DFT results

Compound, Space group, Functional, Remark, Calculated bandgap [eV], experiment
defect chalcopyrite zinc indium selenide, -, r2SCAN+rVV10, -, 1.4, "band gap 1.82 eV (defect chalcopyrite, photoelectric)"
RhAsTe, P2₁3, r2SCAN+rVV10, -, 0.7, -
HgSn₇(SCN)₈F₈, Cm, evGW0, -, 3.6, -
Ag₃AsSe₄, I-42m, HSE06 hybrid DFT, -, 0.6, -
CaMo₂O₄, I-4m2, HSE06 hybrid DFT, -, 2.2, -
ordered Mg₀.₁₂₅Cd₀.₈₇₅AlSbTe, P1, HSEsol, -, 1.9, -
Sr₄Ni, Cmce, r2SCAN+rVV10, -, 0.0, -
SrWN₃, P1, DD-RSH-CAM with spin-orbit coupling, -, 2.1, -
liberite (lithium beryllium silicate), -, GW (G0W0@r2SCAN), -, 9.8, -
Sr₃Sc₄O₉, R3, r2SCAN0, -, 6.1, -
FeSbO4, I41md, r2SCAN+U, -, 1.9, -
In₅P₃Te₃, Cm, HSE06 hybrid DFT, -, 1.0, -
Lu12Ta3ReO28, C2, HSE06 hybrid DFT, -, 2.1, -
Ca₃Zn₄Si₄, Immm, r2SCAN meta-GGA, -, 0.0, -
CaGe₂O₅, P-1, HSE06 hybrid DFT, -, 4.7, -
Ag2H3C6O4SCl, P21/c, HSE06 hybrid DFT, -, 3.1, -
Hg₂BeTe₃, Cc, G0W0 with spin-orbit coupling, -, 1.0, -
ScIn₇Si₈O₂₈, C2, r2SCANh, -, 4.8, -
CaTi₁₁B₂₄, R-3m, r2SCAN meta-GGA, -, 0.0, -
Tl₂BiAs, I-42d, r2SCAN+rVV10, -, 0.0, -
AgZn₂GaS₄, I-42m, HSE06 hybrid DFT, -, 2.8, -
barium magnesium fluoride, Cmcm, r2SCAN meta-GGA, -, 8.2, BaMgF4 (Cmc21): optical gap 9.5 eV (absorption onset from transmission and excitation spectra)
Mn₂VO₅, Pnma, HSE06 hybrid DFT, -, 1.1, -
iron orthogermanate, Fd-3m, HSE06 hybrid DFT, -, 2.1, "optical gap 2.3 eV (spinel, single crystal, approximate, optical absorption edge)"
ordered Nd₂Zr₁.₅Ti₀.₅O₇, R-3m, an optimally tuned hybrid, 4f levels left out, 5.4, -
Pb₂CdO₂Cl₂, C2/m, HSE06 hybrid DFT, -, 3.4, -
Sr3Zr2O7, Ccce, HSE06 hybrid DFT, -, 5.4, -
Sr₃CdS₄, P-43m, G0W0 with spin-orbit coupling, -, 3.8, -
Ca2Fe2N3, C2/m, r2SCAN meta-GGA, -, 0.6, -
GdMoO₅, P2₁/c, r2SCAN meta-GGA, -, 2.6, -
CsYZnTe₃, Cmcm, an optimally tuned hybrid with spin-orbit coupling, -, 2.4, -
Bi₇CoSb₂₄S₄₈, P1, HSE06 hybrid DFT, -, 1.4, -